First-principles data

[GGA-PBEsol] ordered Sn₀.₂₅Ge₀.₂₅Si₀.₅O₂ (Immm): theoretical minimum direct energy gap = 2.450 eV
[GW (G0W0@PBE)] Sc₂GaN₃ (P3̄m1): theoretical minimum direct energy gap = 3.021 eV
[GGA-PBE] SrAl2PbO6 (Imm2), at 3 GPa: theoretical minimum direct energy gap = 0.254 eV
[HSE06@PBE] B1 aluminum nitride: theoretical minimum direct energy gap = 7.116 eV; vs measured: AlN (F-43m): smallest direct gap 5.93 eV (film, spectroscopic ellipsometry)
[HSEsol] AgAlSSe (R3m), under biaxial strain of -1.5% in the (0001) plane: theoretical minimum direct energy gap = 0.524 eV
[HSE03] cubic cadmium sulfide (F4̄3m): theoretical minimum direct energy gap = 1.874 eV; vs measured: band gap 2.4 eV (zincblende, 300 K, direct)
[HSE03] Cs₂PbGeBr₆ (P4/mmm), lattice parameters set to Cs₂PbGeI₆ values: theoretical minimum direct energy gap = 2.185 eV
[vdW-DF2] LiBiO₂ (P4mm), under biaxial strain of +4.5% in the (100) plane: theoretical minimum direct energy gap = 1.552 eV
[HSEsol] wurtzite InN (P63mc): theoretical minimum direct energy gap = 0.498 eV; vs measured: band gap 0.7 eV (300 K, direct)
[GW (G0W0@PBE)] HfTiO4 (I-4m2), at 12 GPa: theoretical minimum direct energy gap = 4.422 eV
[GW (G0W0@PBE)] A-type lanthanum oxide, +3% biaxial (0001) strain at constant perpendicular cell length: theoretical minimum direct energy gap = 5.305 eV; vs measured: La2O3 (C-form, Ia-3): optical gap 5.6 eV (film, onset of strong absorption, UV absorption edge)
[GGA-PBE] W2SSe3 (P-6m2): theoretical minimum direct energy gap = 0.993 eV